Calculated properties

Within GGA-PBE, trigonal ordered Sn<sub>0.2</sub>Si<sub>0.8</sub>C in P3m1 (-3% uniaxial strain along [1-100]) is found to have an atomic volume of 11.4 Å³/atom.
tetragonal ordered ZnS<sub>0.5</sub>Se<sub>0.5</sub> in P-4m2 was studied in GGA-PBEsol, where its atomic volume equals 20.8 Å³/atom.
trigonal Ge<sub>6</sub>Si<sub>5</sub>Sn in P3m1 was studied in GGA-PBEsol, where its atomic volume equals 22.3 Å³/atom.
orthorhombic perovskite barium titanium oxide was studied in r²SCAN, where its atomic volume equals 13.0 Å³/atom. Experimentally, it has a volume of 12.85 Å³/atom (diffraction).
BaLaC12 in P4/mmm was studied in rev-vdW-DF2, where its atomic volume equals 14.9 Å³/atom.
Within MEAM (force field), hexagonal CuNi in P-6m2 is found to have an atomic volume of 11.4 Å³/atom.
Within GGA-PBEsol, trigonal CNbP<sub>2</sub>Ti<sub>2</sub> in P3m1 is found to have an atomic volume of 13.5 Å³/atom.
LuGaO3 in P63/mmc was studied in GGA-PBE, where its atomic volume equals 12.5 Å³/atom.
IrCoCu2Al4 in Cmm2 (+1.5% uniaxial strain along [010]) was studied in GGA-PBE, where its atomic volume equals 13.2 Å³/atom.
tetragonal O<sub>8</sub>Ti<sub>3</sub>V in P-4m2 (-0.8% uniaxial strain along [001]) was studied in PET-OMat-S (machine-learned potential), where its atomic volume equals 11.6 Å³/atom.
Within PW91, KMgAs in P4/nmm (+3% biaxial strain in the (100) plane) is found to have an atomic volume of 29.0 Å³/atom.
Within PET-OMAD-S (machine-learned potential), hexagonal ordered Zr<sub>0.5</sub>Ti<sub>0.5</sub>Ge in P-6m2 (started as P3m1) is found to have an atomic volume of 18.4 Å³/atom.
trigonal B<sub>2</sub>NP in P3m1 was studied in PET-OMAD-S (machine-learned potential), where its atomic volume equals 8.7 Å³/atom.
rhombohedral ordered Sn<sub>0.25</sub>Si<sub>0.75</sub> in R3m was studied in MACE-MPA-0 (machine-learned potential), where its atomic volume equals 24.0 Å³/atom.
monoclinic GeO<sub>4</sub>Zn<sub>3</sub> in Cm was studied in r²SCAN+rVV10, where its atomic volume equals 12.1 Å³/atom.
Within GGA-PBE, monoclinic Al<sub>2</sub>In<sub>4</sub>N<sub>3</sub>Sb<sub>3</sub> in Cm is found to have an atomic volume of 21.5 Å³/atom.
Within GGA-PBEsol, cubic Ag2O in Pn-3m is found to have an atomic volume of 17.4 Å³/atom. Measurements on Ag2O (Pn-3m) find a volume of 17.98 Å³/atom (diffraction).
Within GFN1-xTB (tight binding), rhombohedral ordered Si<sub>0.5</sub>Ge<sub>0.5</sub> in R-3m is found to have an atomic volume of 23.2 Å³/atom.
AgLaTe2 in R-3m was studied in GGA-PBE, where its atomic volume equals 31.7 Å³/atom.
Within GGA-PBE, cubic AgCu<sub>2</sub>Ti in F-43m is found to have an atomic volume of 14.6 Å³/atom.
2H-carborundum (-1.5% biaxial strain in the (10-10) plane) was studied in PBEsol+D3(BJ), where its atomic volume equals 10.0 Å³/atom. When unstrained SiC (P63mc) is measured, the volume is 10.34 Å³/atom (diffraction).
monoclinic Al<sub>2</sub>O<sub>7</sub>Zr<sub>2</sub> in C2/m (at 12 GPa) was studied in GGA-PBEsol, where its atomic volume equals 11.2 Å³/atom.
cubic LiPbPd<sub>2</sub> in Fm-3m was studied in AM05, where its atomic volume equals 16.2 Å³/atom. In the lab, LiPbPd2 (Fm-3m) shows a volume of 16.26 Å³/atom (diffraction).
Within r²SCAN, trigonal ordered Mg<sub>0.25</sub>Zn<sub>0.75</sub>S<sub>0.5</sub>Se<sub>0.5</sub> in P3m1 is found to have an atomic volume of 21.9 Å³/atom.